First-principles data

Compound	Space group	System	Functional	Remark	Result	measured
BaBr₄Rb₂	I4̄2d	-	PBEsol, with HSE06's band energies	-	momentum relaxation time τm for holes 1 fs; μp ∥ c (uniaxial crystal) 1 cm²/Vs; mobility of holes along the most favourable axis, computed using full matrix elements 1 cm²/Vs; magnitude of the Seebeck coefficient at a hole concentration of 10¹⁸ cm⁻³ in that model 640 uV/K; hole density-of-states effective mass (HSE06 bands) 4.10 m_e; ab-plane electron mobility μe for tetragonal, trigonal or hexagonal symmetry 36 cm²/Vs	-
CuInTe₂	I4̄2d	-	r2SCAN+rVV10	-	max. principal κL (300 K, BTE, r2SCAN) 8.20 W/m·K	-
AgCsTe₃	C2/c	(021)-oriented surface	r2SCAN+rVV10	-	surface energy 0.27 J/m²	-
ThP2S6	P42/m	-	r2SCAN+rVV10	-	bulk modulus B0 24 GPa	-
GeO₅Sc₂	C2/c	-	DFT-r2SCAN	without LO-TO splitting	maximum zone-center phonon frequency (no LO-TO splitting) 855 cm-1	-
As₃Be₂PSn₂	C2	-	TASK	-	theoretical E_gap 1.25 eV	-
α-MoNiO₄	C2/m	(221̄)-oriented surface	r2SCAN+U	-	surface energy 0.67 J/m²	-
Ag2InAlO4	P-3m1	(11-20) surface	DFT-r2SCAN	-	surface energy 0.77 J/m²	-
half-Heusler AsLiZn	-	-	r2SCAN+rVV10	-	mean atomic volume 17.0 Å^3/atom	-
HfZrC2	P4/mmm	(110) surface	DFT-r2SCAN	-	workfunction 4.14 eV	-
YAP (AlO₃Y)	-	-	r2SCAN+rVV10	-	mean atomic volume 10.1 Å^3/atom	AlO3Y (P63/mmc): volume 12.34 Å³/atom (diffraction)
B₃O₆Sb	C2	-	DFT-r2SCAN	-	high-frequency dielectric constant 3.25; frequency of the lowest Γ-point optical mode 135 cm-1; maximum phonon frequency ω_max at Γ (with NAC) 1530 cm-1	-